First-principles data

Compound	Symmetry	Method	K_0 [GPa]	experiment
InNaS2	R-3m	DFT-r2SCAN	53	-
CsLi2BS3	Pnma	r2SCAN+rVV10	26	-
CaO5V2	Pmmn	DFT-r2SCAN	80	-
In3Li6Sn	P2_1/m	DFT-r2SCAN	31	-
CrB-type NiZr	-	DFT-r2SCAN	147	-
Sc6OsBi2	P-62m	DFT-r2SCAN	75	-
BaGeMg	P4/nmm	r2SCAN+rVV10	37	-
MnFeGa2	P4/mmm	r2SCAN+rVV10	127	-
Nb3Cu	P4/nmm	DFT-r2SCAN	173	-
Er3S6Sc	P2_1/m	r2SCAN+rVV10	87	-
BiScZr2	Cmcm	DFT-r2SCAN	80	-
As2Se3	C2/m	r2SCAN+rVV10	28	As2Se3 (amorphous): bulk modulus = 14.038 GPa (298 K, isothermal, ultrasonic interferometry)
CsF6Ga3O6Se2	P6_3mc	r2SCAN+rVV10	45	-
BrInTe	P2_1/c	r2SCAN+rVV10	18	-
KO2Tl	R-3m	r2SCAN+rVV10	90	-
GeNb6Pt	Pm-3	r2SCAN+rVV10	203	-
Br6CuTl3	P2_1/c	r2SCAN+rVV10	29	-
Cs2AgBiCl6 double perovskite	Fm-3m	DFT-r2SCAN	28	-
F6In2Mn	P-1	r2SCAN+U	60	-
Se3Tl2	Cc	DFT-r2SCAN	17	-
AsNaTe2	R-3m	r2SCAN+rVV10	37	-
CrVO4-type TiPO4	Cmcm	DFT-r2SCAN	105	bulk modulus = 72 GPa (single crystal, room-temperature X-ray diffraction under pressure)
VPd	P4/mmm	DFT-PBEsol	223	-
ScSe2Tl	R-3m	r2SCAN+rVV10	51	-